DFT results

When CrIn4 (No. 229) is calculated with AM05, the average volume per atom is 23.2 Å3/atom.
When Sr3PbSe4 (No. 123) (biaxially strained by +0.5% in the (001) plane) is calculated with SevenNet-0+D3(BJ) (machine-learned potential), the average volume per atom is 30.0 Å3/atom.
When face-centered cubic Pt (+1% [001] uniaxial strain) is calculated with r2SCAN meta-GGA, the average volume per atom is 15.3 Å3/atom. Measurements on unstrained Pt (Fm-3m) find a volume of 15.09 Å³/atom (diffraction).
When Cs2TiCl4Br2 (No. 12) is calculated with r2SCAN meta-GGA, the average volume per atom is 31.7 Å3/atom.
We ran r2SCAN+D3(BJ) on Te (No. 76) and found that its average volume per atom is 34.9 Å3/atom. In experiments on Te (P3121), the volume is 33.99 Å³/atom (diffraction).
When SrLi4P2 (R-3m) is calculated with DFT-LDA, the average volume per atom is 16.9 Å3/atom.
We ran LAK on CaIr2SiGe (No. 107) and found that its average volume per atom is 17.6 Å3/atom.
We ran vdW-DF-cx on orthorhombic RuB2 (biaxially strained by +0.5% in the (100) plane) and found that its average volume per atom is 9.0 Å3/atom. In the lab, unstrained RuB2 (Pmmn) shows a volume of 8.97 Å³/atom (diffraction).
We ran r2SCAN meta-GGA on NaO4Cl (No. 121) and found that its average volume per atom is 12.8 Å3/atom. In the lab, NaO4Cl (Cmcm) shows a volume of 13.58 Å³/atom (diffraction).
We ran HSE06 hybrid DFT on InAl3Sb4 (Pmm2) and found that its average volume per atom is 30.6 Å3/atom.
We ran EAM (force field) on Pd7Au (No. 12) and found that its average volume per atom is 15.0 Å3/atom.
We ran PET-OMat-S (machine-learned potential) on Ca2DyS3 (P-3m1) and found that its average volume per atom is 22.3 Å3/atom.
We ran DFT (PBEsol) on LaSc4P4As (No. 44) and found that its average volume per atom is 20.2 Å3/atom.
When CdInGaSe2Te2 (C2) (at 3 GPa) is calculated with r2SCAN+SOC, the average volume per atom is 29.0 Å3/atom.
We ran r2SCAN meta-GGA on RbAlSbH (No. 160) and found that its average volume per atom is 27.7 Å3/atom.
When SiC (No. 38) is calculated with GFN1-xTB (tight binding), the average volume per atom is 11.4 Å3/atom. Measurements on SiC (R3m) find a volume of 10.33 Å³/atom (diffraction).
We ran MS1 on Ta3Nb2W (No. 65) and found that its average volume per atom is 17.3 Å3/atom.
We ran DFT-LDA on YV2Ga2 (I4/mmm) (at 5 GPa) and found that its average volume per atom is 15.9 Å3/atom.
We ran DFT (PBEsol) on zinc blende CdSe and found that its average volume per atom is 28.2 Å3/atom. Measurements on CdSe (P63mc) find a volume of 28.05 Å³/atom (diffraction).
When PdGeS4 (No. 10) is calculated with r2SCAN+rVV10, the average volume per atom is 19.7 Å3/atom.
We ran HSE06 hybrid DFT on YVN2 (No. 166) and found that its average volume per atom is 11.0 Å3/atom.
When NaIn3P2S2 (No. 115) is calculated with DFT (PBEsol), the average volume per atom is 26.1 Å3/atom.
We ran DFT (PBEsol) on CsRb2BiF6 (No. 146) and found that its average volume per atom is 23.4 Å3/atom.
We ran PET-OMat-S (machine-learned potential) on BiSbSe3 (P21/m) and found that its average volume per atom is 31.6 Å3/atom.
When Ni2Ga2Sn (No. 164) (biaxially strained by -4.5% in the (0001) plane) is calculated with r2SCAN meta-GGA, the average volume per atom is 14.5 Å3/atom.
We ran vdW-DF2 on AuCd-type MoIr (biaxially strained by -2% in the (001) plane) and found that its average volume per atom is 15.7 Å3/atom. Measurements on unstrained MoIr (Pmma) find a volume of 14.64 Å³/atom (diffraction).
When CdHg4SSe4 (No. 44) is calculated with r2SCAN meta-GGA, the average volume per atom is 28.7 Å3/atom.
When SrScIr4 (No. 216) is calculated with rev-vdW-DF2, the average volume per atom is 17.8 Å3/atom.
When Y6Zn4GaSn (No. 12) is calculated with BEEF-vdW, the average volume per atom is 23.7 Å3/atom.
We ran HISS on FePd2Cu (P4/mmm) (+0.75% uniaxial strain along [001]) (remark: doubtful: it relaxed to a cell whose proportions differ from the given one's by over 8%) and found that its average volume per atom is 14.3 Å3/atom.
When In2Ga2As3Sb (No. 156) is calculated with GAM, the average volume per atom is 29.7 Å3/atom.
We ran r2SCAN meta-GGA on Ni3SnN (No. 221) (biaxially strained by -1.5% in the (111) plane) and found that its average volume per atom is 11.5 Å3/atom.